First-principles data

Crystal  Symmetry  System  Method  Remark  Result  experimental value
Hf4S5Se3  Cm  isolated sheet, layer count 1  HSE06@PBE  -  CBM depth below vacuum 4.8 eV  -
TiMoN2  P-6m2  O substituting for N, 1 in 18  DFT-LDA  -  density of electronic states g(E) within roughly 0.4 eV on either side of the Fermi level 0.328 states/eV per atom  -
Al5AsP4(1 0 0) surface  Imm2  film 3.9 angstroms in thickness  DFT (r2SCAN)  -  computed energy band gap 2.6 eV  -
CeOSbZn(1 0 0) surface  P4/nmm  film 8.2 angstroms in thickness  PET-OMat-S (machine-learned potential)  -  E_surf 0.5 J m⁻²  -
Hf2P2S  P-3m1  -  DFT (PBEsol)  -  cell volume per atom 18 Å3/atom  -
Sb6SSe4Te4  Cm  -  DFT-LDA  doubtful: it includes the strain energy of another functional's geometry  formation enthalpy -0.2 eV per atom  -
Bi4Se3Te3  P2/m  -  PET-OMat-S (machine-learned potential)  doubtful: it includes the strain energy of another functional's geometry  formation enthalpy -0.3 eV per atom  -
F2HIn  P4/mmm  -  DFT (PBEsol)  -  cell volume per atom 17 Å3/atom  -
bismuth tribromide  -  isolated sheet  DFT (r2SCAN)  -  lattice parameter along the a axis 7.263 angstrom; ⟨dNN⟩ 2.884 angstrom; height difference Δz between the highest and lowest atoms 3.328 angstrom; Br–neighbour distance averaged over the 2 closest atoms 2.884 angstrom  -
GeScSbTe4  R3m  -  DFT (PBEsol)  -  computed energy band gap 0.3 eV  -
Ag2O8ReTc  I-4  -  RPBE  -  computed widest band gap in the vicinity of the Fermi level 1.799 eV; computed energy gap between occupied and unoccupied states 1.799 eV  -
CuO2Sn  P4mm  -  PBE+D2  -  density of electronic states g(E) within roughly 0.2 eV on either side of the Fermi level 0.414 states/eV per atom; avg. Fermi velocity vF 3.521 10⁵ m/s  -
AlIn2N4Sc(0 1 0) surface  Cm  film 5.2 angstroms in thickness  DFT (PBE)  -  ionisation energy 4.6 eV  -
AlB2-type zirconium diboride  -  -  DFT (PBE)  doubtful: it includes the strain energy of another functional's geometry  formation enthalpy -1.0 eV per atom  formation enthalpy = -326.8 kJ/mol (298 K, fluorine bomb calorimetry)
O6Si2Sn  C2  -  DFT (PBE)  -  computed widest band gap in the vicinity of the Fermi level 3.237 eV; computed energy gap between occupied and unoccupied states 3.237 eV  -
N5Nb3(0 0 1) surface  Cmcm  film 5.2 angstroms in thickness  DFT (PBE)  -  ionisation energy 5.4 eV  -
alpha-rhodium sesquioxide(0001) surface  -  film 4.6 angstroms in thickness  PET-OMAD-S+D3(BJ) (machine-learned potential)  -  E_surf 1.8 J m⁻²  -
Al2C3Ti5 MAX phase  -  -  SCAN  -  density of electronic states g(E) within roughly 0.4 eV on either side of the Fermi level 0.323 states/eV per atom  -
GeMg2P4Si  I-4  -  DFT (PBEsol)  -  cell volume per atom 21 Å3/atom  -
HfSSe  P6_3mc  -  PBE+D3(BJ)  -  lattice parameter along the a axis 3.571 angstrom; c 12.35 angstrom; density ρ 7.047 g cm⁻³; ⟨dNN⟩ 2.600 angstrom; mean layer spacing 6.176 angstrom  -
Al4N3P  Pm  at a (001) biaxial strain of +1.5%, indices referred to the ordered structure's axes  DFT (PBE)  -  computed widest band gap in the vicinity of the Fermi level 0.567 eV; computed energy gap between occupied and unoccupied states 0.567 eV  -
hcp Pd  P63/mmc  -  DFT (r2SCAN)  -  density of electronic states g(E) within roughly 0.2 eV on either side of the Fermi level 2.169 states/eV per atom; avg. Fermi velocity vF 2.413 10⁵ m/s  -
rutile stannic oxide(1 1 0) surface  -  film 10.1 angstroms in thickness  DFT (r2SCAN)  doubtful: it includes the strain energy of another functional's geometry  E_surf 1.4 J m⁻²  -
Al2InSb3  P3m1  substitutional Zn on the In site (ZnIn) (site 2 of 2), 16.7% Zn doping  DFT (PBEsol)  -  lattice parameter along the a axis 4.393 angstrom; c 21.89 angstrom; mean dopant–neighbour distance over the 4 closest atoms 2.599 angstrom; atomic volume change ΔΩ/Ω0 -1.651 %  -
AlRu2Ta  P4/mmm  substitutional Ir on the Ru site (IrRu), substituted fraction x = 1/16  revPBE  -  density of electronic states g(E) within roughly 0.4 eV on either side of the Fermi level 0.314 states/eV per atom  -
WMo3N2  Imm2  (100) surface, 4.2 Å film  DFT (PBEsol)  doubtful: it includes the strain energy of another functional's geometry  E_surf 2.3 J m⁻²  -
Al2GaInN4  Cm  neutral native Ga interstitial (Ga_{i}), 32-atom cell, chemical potentials of the pure elements  DFT (r2SCAN)  -  defect formation energy 7.6 eV  -
TaNbN  P3m1  V substituting for Ta, 1 in 9  PET-OMat-S (machine-learned potential)  -  substitutional energy 0.0 eV  -
tungsten telluride  -  substitutional Bi on the W site (BiW) in a sheet, doped with 14.3% bismuth, biaxially strained in-plane by -0.75%  hybrid DFT (HSE06)  doubtful: the step to a band edge, which was taken from another method's bands, may not hold here  vacuum work function 4.6 eV  -
WO3  P-421m  neutral Li interstitial, 32-atom cell  DFT (PBE)  -  maximum displacement of a host atom from its unrelaxed position 0.220 angstrom  -
HfSe3TeZr  Pm  isolated sheet, layer count 1  PBE+D3(BJ)  -  cleavage energy 0.4 J m⁻²  -
silver copper sulfide(1 0 0) surface  Cmcm  film 7.8 angstroms in thickness  DFT (PBE)  -  CBM depth below vacuum 3.9 eV  -